Cu1 Nb4 Si1 [No. 124], Au_{Cu} center, substitution level 1/4 / PBEsol / density of states within about 0.4 eV of the Fermi energy: 0.878 states/eV per atom
G-phase MnAl₁₂, Ag_{Mn} center, substitution level 1/4 / r2SCAN / density of states within about 0.4 eV of the Fermi energy: 0.309 states/eV per atom
Pt4Au5 [I4/mmm] / HSE06 / density of states within about 0.4 eV of the Fermi energy: 0.532 states/eV per atom
Ni5 V3 [No. 55], neutral vanadium-on-Ni antisite (site 3 of 3), simulation box of 32 atoms / r2SCAN / density of states within about 0.4 eV of the Fermi energy: 1.034 states/eV per atom
C1 S4 Se3 Y8 [No. 166], Lu_{Y} center (next to 3 S and 3 Se), substitution level 1/16 / HSEsol / density of states within about 0.4 eV of the Fermi energy: 0.285 states/eV per atom
Ag1 Au1 La3 [No. 63] / PBEsol / density of states within about 0.4 eV of the Fermi energy: 1.074 states/eV per atom / Hill shear modulus: 20.19 GPa / aggregate Young's modulus Y (VRH): 52.97 GPa / largest normal-mode wavenumber at the simulation cell's Brillouin-zone center: 125.4 cm⁻¹ / excess enthalpy over a mechanical mixture of I4/mmm La₃Au₂ and I4/mmm La₃Ag₂: -0.316 meV atom⁻¹ / Poisson's ratio ν_H in the Hill approximation: 0.312
Co2 Mo1 Si3 Ti3 [No. 38], Hf_{Ti} center (site 2 of 2), substitution level 1/12 / r2SCAN / density of states within about 0.4 eV of the Fermi energy: 0.527 states/eV per atom
4H-Ag [P63/mmc], Ga substituting for Ag (site 2 of 2), 2.78% Ga / HISS / density of states within about 0.4 eV of the Fermi energy: 0.253 states/eV per atom
Mg4La2PtCu [Amm2], neutral La-on-Mg antisite (next to 2 Cu, 5 La, 4 Mg and 1 Pt), 32-atom cell / AM05 / density of states within about 0.4 eV of the Fermi energy: 0.683 states/eV per atom
hexagonal Fe₃Sn / BEEF-vdW / density of states within about 0.4 eV of the Fermi energy: 0.681 states/eV per atom / degree of spin polarisation around E_F: -22.63 % / maximum spin magnetic moment on a single atom: 2.419 μB; vs experiment: ordered moment 2.2 μB (for Fe, saturation magnetisation)
Mg2Pt5Sb [Pbam] / LDA / density of states within about 0.4 eV of the Fermi energy: 0.367 states/eV per atom
La6 P5 S1 [No. 12], neutral V_{P} center (site 2 of 3), simulation box of 36 atoms / r2SCAN / density of states within about 0.4 eV of the Fermi energy: 0.328 states/eV per atom
Co1 Hf6 Zn2 [No. 189], Nb_{Hf} center (13-fold site), doped with 5.56% niobium / BLYP / density of states within about 0.4 eV of the Fermi energy: 1.112 states/eV per atom
Al1 C2 Ge1 Ti4 [No. 187], Si_{Ge} center, substitution level 1/4 / r2SCAN / density of states within about 0.4 eV of the Fermi energy: 0.378 states/eV per atom
Ge3 Hf5 N1 [No. 193], neutral V_{Hf} center (17-fold site), simulation box of 36 atoms / HSE06 / density of states within about 0.4 eV of the Fermi energy: 0.349 states/eV per atom
Ge3 La2 Sn1 Zn4 [No. 21], Si_{Ge} center (4-fold site), substitution level 1/9 / optPBE-vdW / density of states within about 0.4 eV of the Fermi energy: 0.422 states/eV per atom
ScCo4Zn [F-43m], Mg substituting for Zn, 1 in 4 / HISS / density of states within about 0.4 eV of the Fermi energy: 0.275 states/eV per atom / degree of spin polarisation around E_F: 34.26 % / net μ_spin per cell: 26.89 μB / maximum spin magnetic moment on a single atom: 2.072 μB
Nb1 P1 V1 [No. 157], W_{V} center, substitution level 1/9 / LDA / density of states within about 0.4 eV of the Fermi energy: 0.576 states/eV per atom
Mo1 S4 Ta1 [No. 160], Fe_{Ta} center, substitution level 1/4 / LDA / density of states within about 0.4 eV of the Fermi energy: 0.180 states/eV per atom
Ag3 Cu7 [No. 166], Mg_{Ag} center (next to 9 Ag and 3 Cu), doped with 11.1% magnesium / r2SCAN+SOC / density of states within about 0.4 eV of the Fermi energy: 0.284 states/eV per atom
CoAg4Cu3 [P3m1], Pd substituting for Ag (next to 9 Ag and 3 Cu), 25% Pd / r2SCAN / density of states within about 0.4 eV of the Fermi energy: 0.415 states/eV per atom / degree of spin polarisation around E_F: -26.01 % / net μ_spin per cell: 1.935 μB / maximum spin magnetic moment on a single atom: 2.040 μB
Pd3Au3Ag [P63/m] / r2SCAN+SOC / density of states within about 0.4 eV of the Fermi energy: 0.594 states/eV per atom
Mg1 Pd6 W1 [No. 123] / HSE06 / density of states within about 0.4 eV of the Fermi energy: 0.266 states/eV per atom
Ir1 Ni1 Sr2 [No. 160], neutral V_{Sr} center (site 2 of 2), simulation box of 28 atoms / PBEsol / density of states within about 0.4 eV of the Fermi energy: 1.190 states/eV per atom / degree of spin polarisation around E_F: -10.61 % / net μ_spin per cell: 1.948 μB / maximum spin magnetic moment on a single atom: 0.200 μB
Ag1 Ni1 Pd6 [No. 123], neutral V_{Ag} center, simulation box of 32 atoms / PBEsol / density of states within about 0.4 eV of the Fermi energy: 1.387 states/eV per atom / degree of spin polarisation around E_F: -28.56 % / net μ_spin per cell: 6.956 μB / maximum spin magnetic moment on a single atom: 0.879 μB
Lu4 S1 Se3 [No. 221] / r2SCAN+D4+SOC / density of states within about 0.4 eV of the Fermi energy: 0.413 states/eV per atom
La4 Mg1 N1 [No. 2], O_{N} center, substitution level 1/6 / LDA / density of states within about 0.4 eV of the Fermi energy: 1.010 states/eV per atom
Au5 Ni3 [No. 65], Ag_{Ni} center (next to 8 Au and 4 Ni), substitution level 1/12 / r2SCAN / density of states within about 0.4 eV of the Fermi energy: 0.777 states/eV per atom / degree of spin polarisation around E_F: -58.80 % / maximum spin magnetic moment on a single atom: 0.769 μB
Al1 Cu1 Rh1 Sc1 [No. 216], Mn_{Rh} center, substitution level 1/8 / PBEsol / density of states within about 0.4 eV of the Fermi energy: 0.604 states/eV per atom / degree of spin polarisation around E_F: -7.76 % / net μ_spin per cell: 2.212 μB / maximum spin magnetic moment on a single atom: 2.077 μB
Au2 Pt1 Sc4 Zn1 [No. 166] / LDA / density of states within about 0.4 eV of the Fermi energy: 0.770 states/eV per atom
Nb1 Si4 Ti2 V1 [No. 47], Pb_{Ti} center (next to 4 Nb and 8 Si), doped with 25% lead / r2SCAN / density of states within about 0.4 eV of the Fermi energy: 0.526 states/eV per atom
Ca2 Ge1 Pd2 Sn3 [No. 8] / r2SCAN / density of states within about 0.4 eV of the Fermi energy: 0.335 states/eV per atom / excess enthalpy over a mechanical mixture of Cmcm CaPdSn₂ and Cmcm CaPdGe₂: 13.51 meV atom⁻¹